With DFT-LDA, we obtain for SiSn [I-4m2] (2 GPa) a calculated energy band gap of 0.00 eV. Calculations on InGa3S4 [P3m1] (+3% strain along the [1-100] axis, no transverse cell relaxation) with HSE06@PBE yield a calculated energy band gap of 1.71 eV. Calculations on a two-dimensional crystal of Ge2PtS3Se3 with r2SCAN meta-GGA yield a calculated energy band gap of 0.79 eV. Experiment gives unstrained SrZn2Ge2 (I4/mmm) a band gap of 0 eV (metallic, no gap). With r2SCAN meta-GGA, we obtain for SrZn2Ge2 [I4/mmm] (+2% strain along the [100] axis, no transverse cell relaxation) a calculated energy band gap of 0.00 eV. Calculations on InGaAl2Sb4 [Cm] with HSE06@PBE yield a calculated energy band gap of 1.07 eV. When AgBr (Fm-3m) is measured, the band gap is 2.69 eV (an indirect gap, at 4.2 K, by optical absorption, on a pure crystal). With LAK, we obtain for rock-salt AgBr a calculated energy band gap of 1.63 eV. Calculations on a two-dimensional crystal of W2SSe3 (uniaxial strain εyy = +1%, y in-plane and ⊥ shortest lattice vector) with HSE06@PBE yield a calculated energy band gap of 2.04 eV. With HSEsol, we obtain for Sc2AlGaO6 [Cm] a calculated energy band gap of 5.65 eV.